Simulation summary

Compound; Space group; System; Functional; Remark; Result; observed
SnSb2Te4; -; 2D sheet; PET-MAD-S 1.6 (machine-learned potential); -; mean in-plane stiffness (2D Young's modulus) 52.10 N/m; -
GaInAsN; R3m; -; PW91; doubtful; average band velocity magnitude at EF 3.521 10⁵ m/s; -
Ge2InSbTe5; P3m1; -3% uniaxial deformation along [1-100]; rVV10; -; "a 4.230 Å; c-axis length 17.80 Å; crystal density 6.021 g/cm³; average distance from each atom to its closest neighbor 2.938 Å; min. Sb–1NN distance 3.037 Å; first-shell Sb bond distance (max.) 3.211 Å"; unstrained Ge2InSbTe5 (trigonal, P-3m1): density = 6.4356 g/cm³ (X-ray density from lattice parameters)
HfZr3Si2Ge2; Pm; -; optB88-vdW; -; electronic density of states near the Fermi level (within about 0.2 eV) 0.225 states/eV per atom; -
ErBaPI2; P-6m2; at 6 GPa; rVV10; -; volume per atom 36.4 Å³ per atom; -
cadmium manganite; Fddd; -; r²SCAN; -; magnetic moment per atom 0.00 μ_B/atom; -
CrN; I4/mmm; +1.2% biaxial strain in the (001) plane; PW91; doubtful; electronic density of states near the Fermi level (within about 0.4 eV) 0.539 states/eV per atom; -
chromium platinum arsenide (CrPtAs); P-62m; -; LDA; -; magnetic moment per atom 1.06 μ_B/atom; -
ordered ZnS0.5Se0.5; P3m1; -1% uniaxial deformation along [0001]; PBEsol; -; mean transverse strain ε_trans 0.256 %; -
barium niobium tin oxide (Ba2NbSnO6); P4/mmm; -; revTPSS; doubtful: it includes the strain energy of another functional's geometry; formation energy from the elements -2.52 eV atom⁻¹; -
InGaSSe; -; 2D sheet; r²SCAN; -; E_vac − E_CBM 4.52 eV; -
scandium gallium aluminum nitride (ScGa2AlN4); P-42m; -; PBEsol; without LO-TO splitting; highest Γ-point phonon frequency 692 1/cm; -
ilmenite-type zinc metastannate; R-3; -; PBE; -; volume per atom 12.1 Å³ per atom; -
Eu2Co3Ni9As7; P-6; -; PBE+U; -; "a 9.462 Å; c-axis length 3.824 Å"; -
GaAlPSb; Pmm2; +2.25% shear strain between [010] and [001]; PBE0@PBE; doubtful: the step to a band edge, which was taken from another method's bands, may not hold here; calculated minimum direct band gap 1.660 eV; -
silver bismuth vanadium oxide (AgBiV4O12); P-1; under 5 GPa pressure; r²SCAN; -; volume per atom 11.7 Å³ per atom; -
caesium bismuthide; P63/mmc; -; r²SCAN; -; volume per atom 54.9 Å³ per atom; -
InAlO3; R3; -; PBEsol; -; mh* (harmonic average over directions) 2.079 m₀; -
RePt3SSe7; P3m1; -; PBE; -; electronic density of states near the Fermi level (within about 0.4 eV) 0.415 states/eV per atom; -
MgAl2H8; P-3m1; -; PET-OMat-S (machine-learned potential); doubtful: it includes the strain energy of another functional's geometry; formation energy from the elements -0.05 eV atom⁻¹; formation enthalpy = -23.1 kcal/mol, or -0.0911 eV/atom
Ta-Ru-Co compound TaRuCo2; P4/mmm; -; LDA; -; "electronic density of states near the Fermi level (within about 0.2 eV) 1.102 states/eV per atom; average band velocity magnitude at EF 3.099 10⁵ m/s"; -
BaNCOCl; P21/m; -; HSE06@PBE; -; calculated bandgap energy 6.75 eV; -
tin tungsten oxide (SnWO5); Cc; -1% uniaxial deformation along [010]; PBEsol; -; volume per atom 11.9 Å³ per atom; -
rhenium boride (Re3B); Cmcm; under 12 GPa pressure; WC; -; volume per atom 12.0 Å³ per atom; Re3B (Cmcm) at ambient pressure: volume = 12.21 Å³/atom (diffraction)
CsCl-type MgLi; -; -; PBEsol; -; single-crystal elastic constant C44 29.12 GPa; -
BaS; Pm-3m; -; r²SCAN; -; volume per atom 28.2 Å³ per atom; BaS (Fm-3m): volume = 32.58 Å³/atom (diffraction)
Pt-Cu compound PtCu5; Cmmm; +1% uniaxial deformation along [001]; r²SCAN; -; "a 3.683 Å; b-axis lattice constant 10.73 Å; c-axis length 3.711 Å; crystal density 11.61 g/cm³; average distance from each atom to its closest neighbor 2.540 Å; min. Pt–1NN distance 2.599 Å"; -
NaSr2SiI; P4mm; -; PBEsol; -; volume per atom 42.0 Å³ per atom; -
indium gallium aluminum sulfide (In2GaAlS6); R3; R3 atomic arrangement with 88% mixed pairs; PBEsol; -; formation energy from the elements -0.68 eV atom⁻¹; -
SnBi2Se4; -; sheet; rev-vdW-DF2; -; "average distance from each atom to its closest neighbor 2.880 Å; separation of the outermost nuclei along the surface normal 10.89 Å; a 4.149 Å; average of the 6 shortest interatomic distances from the Bi site 2.980 Å"; -
GeSnS3Se; P3m1; -; vdW-DF2; doubtful: it includes the strain energy of another functional's geometry; formation energy from the elements -0.10 eV atom⁻¹; -
CsPbBr2Cl; P4/mmm; (110) biaxial strain, ε = -2%; PET-MAD-S 1.6 (machine-learned potential); without LO-TO splitting; highest Γ-point phonon frequency 162 1/cm; -